Calculated properties

Q: What does LDA give for ordered Mg₀.₅Zn₀.₅O (space group P3m1, no. 156) ((0001)-plane biaxial strain: +3%, cell clamped out of plane)?
A: The mean distance to the nearest neighbour is 1.993 Å, the shortest distance from O to its first shell of neighbours is 1.986 Å and the longest distance from O to its first shell of neighbours is 2.007 Å.

Task: estimate the PBEsol result for ordered CdSe₀.₅Te₀.₅ (space group P4̄m2, no. 115).
Answer: lattice constant a 4.458 Å, lattice constant c 6.269 Å, density 5.750 g/cm³, mean distance to the nearest neighbour 2.695 Å, shortest distance from Cd to its first shell of neighbours 2.664 Å and longest distance from Cd to its first shell of neighbours 2.789 Å

Task: estimate the PBE result for SiO2 (space group I4/mmm) (at 6 GPa) (remark: doubtful).
Answer: hole mass (harmonic mean over directions) 1.883 m_e

Experiment gives unstrained FeSb2S4 (Pnma) a volume of 21.65 Å³/atom (diffraction).
Task: estimate the r2SCAN result for berthierite (FeSb₂S₄) (-1.2% equibiaxial strain in (001)).
Answer: volume 20.1 Å³/atom

Q: What does LDA give for InGaP2 (space group P3m1)?
A: The lowest optical phonon at the zone centre (negative if imaginary) is 61.08 cm⁻¹.

Task: estimate the MACE-MPA-0 (machine-learned potential) result for ScCuMn2S4 (space group P4/mmm) (at 8 GPa).
Answer: volume 14.8 Å³/atom

Q: What does PBEsol give for MgCdSn2O6 (space group R3)?
A: The formation energy is -1.86 eV/atom.

Q: What does PBEsol give for D022 NbAl₃ (+3.6% strain along [001], no Poisson relaxation)?
A: The density of states within about 0.2 eV of the Fermi level is 0.147 states/eV per atom, the energy relative to the unstrained cell is 16.54 meV/atom and the uniaxial stress, positive in tension is 9.306 GPa.

Task: estimate the PBE result for Si (space group C2/m, no. 12).
Answer: lowest optical phonon at the zone centre (negative if imaginary) 88.26 cm⁻¹

Task: estimate the PET-OMat-S+D3(BJ) (machine-learned potential) result for Ag2BiSbS4 (space group C2/m) (remark: without LO-TO splitting).
Answer: highest zone-center phonon frequency 257 cm-1

Task: estimate the r2SCAN result for AlCo₃ (space group P6̄m2, no. 187).
Answer: net magnetic moment 1.25 μB/atom

Q: What does PBEsol give for trigonal K₂GeF₆ (+1% strain along [0001], no Poisson relaxation)?
A: The mean distance to the nearest neighbour is 2.047 Å, the shortest distance from F to its first shell of neighbours is 1.820 Å and the longest distance from F to its first shell of neighbours is 1.820 Å.